Calculations on YScGaN3 (space group P3m1) with GW (G0W0 from PBE) yield a calculated bandgap of 1.53 eV.

Calculations on TiNbN2 (space group R-3m) with LAK yield a calculated bandgap of 0.00 eV.

Experimentally, AlSb (F-43m) at ambient pressure has a band gap of 1.6 eV. With r2SCAN, we obtain for AlSb (aluminum antimonide) (space group R-3m) (at 4 GPa) a calculated bandgap of 0.00 eV.

Experiment gives unstrained SnO2 (rutile, P42/mnm) a band gap of 3.8 eV (powder, UV-vis-NIR diffuse reflectance). With PBE, we obtain for SnO2 (tin dioxide) (space group P42/mnm) (on the lattice of TiO2) a calculated bandgap of 2.41 eV.

Calculations on ScAlO3 (scandium aluminate) (space group R-3) with HSE03 yield a calculated bandgap of 6.21 eV.

Calculations on BaSrMnSnO6 (space group P3m1) with HSE06 yield a calculated bandgap of 3.87 eV.

Calculations on ordered Cs0.5Rb0.5Cl0.5I0.5 (space group P4mm) with PBE0@PBE yield a calculated bandgap of 5.92 eV.

With HSEsol, we obtain for HfZrSi2O8 (space group C2/m) a calculated bandgap of 4.26 eV.